Simulation summary

Calculations on In2AsPS6 [Pmmn, orthorhombic] with AM05 (remark: doubtful: it includes the strain energy of another functional's geometry) yield an energy of formation of -0.12 eV per atom.
With r2SCAN, we obtain for Fe2ZnAl [I4/mmm, tetragonal] (↑↓↑↓ spin stacking of (110) planes) a density of 6.691 g/cm³ and a mean distance to the nearest neighbour of 2.528 Å.
With PBEsol, we obtain for HfPdMn [I4mm, tetragonal] a net moment of 0.00 μB per atom.
Calculations on Ti4InAs3 [P6_3/mmc, hexagonal] (ε_biax = +2% in the (11-20) plane) with PBEsol yield a volume of 18.2 Å³ per atom.
With LDA, we obtain for CdPo [F-43m, cubic] an energy of formation of -0.09 eV per atom.
With rVV10, we obtain for FeCl2 [P2_1, monoclinic] (remark: not the ground state) a net moment of 0.00 μB per atom. Measurements on FeCl2 (R-3m) find a saturation moment per atom of 1.467 μB (single crystal, in a saturating field, 4.2 K, saturation magnetisation above the metamagnetic transition).
With PBEsol, we obtain for Ti2GeAs3 [P-4m2, tetragonal] a calculated band gap of 0.00 eV.
With MACE-MPA-0 (machine-learned potential), we obtain for SrNdPd2As2 [Imm2] a volume of 22.6 Å³ per atom.
Calculations on Zr2Pt2GaBi [I-42d, tetragonal] (under biaxial strain of +2% in the (110) plane, other dimensions fixed) with DD-r²SCANH+SOC yield a calculated smallest direct gap of 1.065 eV.
Calculations on Cu3Au-type TiPt3 (uniaxial strain ε = -2% along [110]) with vdW-DF3-opt2 (remark: doubtful) yield a density of states within about 0.2 eV of the Fermi level of 0.470 states/eV per atom and a mean Fermi velocity of 2.418 10⁵ m/s.
Calculations on GaAs5Se6Te3 [P3m1] (-1.5% biaxial strain in the (0001) plane) with r²SCAN+D3(BJ) yield a lattice constant a of 3.800 Å, a lattice constant c of 28.70 Å, a density of 6.019 g/cm³, a mean distance to the nearest neighbour of 2.668 Å, a shortest distance from Te to its first shell of neighbours of 2.918 Å and a longest distance from Te to its first shell of neighbours of 2.933 Å.
Calculations on V11Ni [Immm] with HSE06 yield an energy of formation of -0.06 eV per atom.
Calculations on BiSb3S3Te3 [Pm, monoclinic] with r2SCAN (remark: doubtful: it includes the strain energy of another functional's geometry) yield an energy of formation of -0.20 eV per atom.
Calculations on Cd4GeSiO8 [P2/m, monoclinic] (ε_biax = +2.4% in the (010) plane) with rev-vdW-DF2 yield a volume of 12.0 Å³ per atom.
Calculations on La4PSe3 [I4/mmm] (+2.25% biaxial strain in the (001) plane) with r2SCAN yield a volume of 29.4 Å³ per atom.
Calculations on CoPd5 [R32, rhombohedral] with PET-OMat-S (machine-learned potential) yield a shear modulus (Hill average) of 44.64 GPa, a Young's modulus (Hill average) of 122.2 GPa, an elastic constant C11 of 225.5 GPa, an elastic constant C12 of 139.0 GPa, an elastic constant C13 of 104.9 GPa and an elastic constant C33 of 254.2 GPa.
With rev-vdW-DF2, we obtain for AgGaCl4 [P-1, triclinic] (remark: doubtful) a hole mass (harmonic mean over directions) of 5.005 m_e.
With PBEsol, we obtain for LaNiO6Br [P312] (remark: not the ground state; doubtful: two programs disagree under PBEsol) a calculated band gap of 0.00 eV.
With SG4, we obtain for SrPtSn [P2_13, cubic] a density of states within about 0.4 eV of the Fermi level of 0.403 states/eV per atom.
Calculations on TaTi3Co12 [Immm] (at 4.5 GPa) with PBEsol+DMFT yield a largest lasting moment of a d shell in the paramagnet of 0.501 μB, a largest instantaneous moment of a d shell of 1.620 μB and a mass enhancement of the quasiparticles of 1.772.
With MACE-MPA-0 (machine-learned potential), we obtain for TaCu [Cmcm, orthorhombic] (remark: doubtful: it relaxed to a cell whose proportions differ from the given one's by over 8%) a bulk modulus of 153 GPa.
With r²SCAN+rVV10, we obtain for TiCoPtAl [F-43m, cubic] (uniaxial strain ε = +2.4% along [001]) (remark: doubtful) an energy relative to the unstrained cell of 3.404 meV/atom and a uniaxial stress, positive in tension of 3.332 GPa.
With PET-OMat-S (machine-learned potential), we obtain for Sr3Ca3Si10 [C2] a shear modulus (Hill average) of 25.96 GPa, a Young's modulus (Hill average) of 65.11 GPa, a Poisson's ratio (Hill average) of 0.254, a longitudinal speed of sound in a polycrystal of 5.135 km/s, a transverse speed of sound in a polycrystal of 2.949 km/s and an elastic Debye temperature of 342.5 K.
With PBEsol, we obtain for Ca10N4SeS3 [P1, triclinic] an elastic Debye temperature of 411.8 K.